Simulation summary

Bi4Ge3O12 in I-43d by AM05 -> modulus of elasticity in shear (isotropic) 42.0 GPa, isotropic Young's modulus 98.2 GPa, effective isotropic Poisson ratio 0.168, C11 108 GPa, C12 20.1 GPa, C13 20.1 GPa; vs measured: C11 = 115.8 GPa (single crystal, 298 K), C12 = 27 GPa (single crystal, 298 K)
alpha-lithium iodate by DFT (r2SCAN) -> high-frequency dielectric constant 3.44; vs measured: electronic permittivity = 3.61 (in the basal plane, measured optical dielectric tensor)
rhodochrosite (MnCO3) in R-3c by HSEsol -> spin moment per Mn atom 4.28 μ_B; vs measured: ordered moment = 5 μB (calcite, for Mn)
Cu3Au-type HfRh3 by optB86b-vdW -> net spin moment 0.00 Bohr magnetons per atom
BaNd2ZnO5 in #140 by PBE+D3 (remark: of the electrons alone, at long wavelengths) -> real part of the refractive index 2.19, n_max − n_min 0.0206
monoclinic aluminum molybdate by PBE+D3 (remark: D3 may have made this false; of the electrons alone, at long wavelengths) -> real part of the refractive index 1.80, n_max − n_min 0.0243
RbCu2VS4 in #40 by hybrid DFT (HSE06) -> calculated smallest direct band-gap energy Eg,dir 2.27 eV; vs measured: band gap = 1.45 eV (optical measurement)
rock-salt ZrC in Fm-3m by PET-MAD (a learned potential that was trained on r²SCAN), at its own relaxed structure and not DFT's -> formation energy from the elements -1.00 eV atom⁻¹; vs measured: formation enthalpy = -48.5 kcal/mol, or -1.05 eV/atom (298 K)
kagome Fe3Sn2 in R-3m by B3LYP -> formation energy from the elements 0.12 eV atom⁻¹
ytterbium in #225 by r²SCAN+D4 -> volume 34.7 Å³ per atom; vs measured: Yb (P63/mmc): volume = 41.63 Å³/atom (diffraction)
α-cobalt diiodide by PBE+D3 (remark: in its own antiferromagnetic order) -> net spin moment 0.00 Bohr magnetons per atom
inverse Heusler Fe2CoGa by DFT-PBE -> net spin moment 1.32 Bohr magnetons per atom; vs measured: Fe2CoGa (L2_1, Fm-3m): saturation moment per atom = 1.27 μB